First-principles data

According to LDA, GaAlN2 [P3m1, no. 156] has a volume of 10.7 Å³ per atom.

At the PW91 level, HfTi3Si4 [Pmc21, no. 26] (remark: doubtful: it includes the strain energy of another functional's geometry) shows an energy relative to the Pm order with 30% unlike pairs of 6.905 meV/atom.

According to r2SCAN, CaZrCo10 [P6/mmm, no. 191] (remark: doubtful: it includes the strain energy of another functional's geometry) has a formation energy of -0.01 eV per atom.

According to PET-MAD-S 1.6 (machine-learned potential), InGaAlN3 [Cm, no. 8] (+1.2% [100] uniaxial strain) has a volume of 12.3 Å³ per atom.

According to PBE, AuCuIn8 [C222, no. 21] has a volume of 24.9 Å³ per atom.

At the SCAN level, SiO2 (silicon dioxide) [P213, no. 198] (remark: doubtful) shows a hole mass (harmonic mean over directions) of 2.861 m_e.

In experiments on WSSe (P3m1), the optical gap is 1.84 eV (film, 1 layer, photoluminescence band centre). According to GFN1-xTB (tight binding), WSSe [P-3m1, no. 164] has a calculated band gap of 1.45 eV.

According to LDA+SOC, Nb3Ru2Al7 [Fmmm, no. 69] (-1.5% (100) biaxial strain) has a density of states within about 0.4 eV of the Fermi level of 0.702 states/eV per atom.

According to PBEsol, CaCoNiP2 [I-4m2] (+1.2% uniaxial strain along [001]) has a density of states within about 0.2 eV of the Fermi level of 0.713 states/eV per atom, a spin polarisation near the Fermi level of -30.34 %, a largest spin moment on one atom of 0.545 μB, an energy relative to the unstrained cell of 0.940 meV/atom and a uniaxial stress, positive in tension of 1.932 GPa.

According to PBEsol, Cd7ZnSe8 [P3m1] has a volume of 27.5 Å³ per atom.

According to optB88-vdW, AgSb2GaSe5 [P3m1, no. 156] has a density of states within about 0.2 eV of the Fermi level of 0.238 states/eV per atom.

According to PBEsol, FeCoPdNi [P4mm, no. 99] has a density of states within about 0.2 eV of the Fermi level of 0.974 states/eV per atom, a spin polarisation near the Fermi level of -69.28 % and a largest spin moment on one atom of 2.794 μB.

At the PBE level, W13Co7Ni6 [R-3m, no. 166] shows a volume of 13.1 Å³ per atom.

According to PBE, HfNb2VC4 [R3m, no. 160] (+1% (0001) biaxial strain) has a calculated band gap of 0.00 eV.

At the PBEsol level, MnFeCo3Ni3 [P-4m2, no. 115] (-3% (001) biaxial strain) shows a largest spin moment on one atom of 2.710 μB, an energy relative to the unstrained cell of 17.26 meV/atom and a mean in-plane stress, positive in tension of -9.145 GPa.

At the PBE level, BaPbZr2O6 [P4/mmm, no. 123] (remark: doubtful) shows a hole mass (harmonic mean over directions) of 1.553 m_e.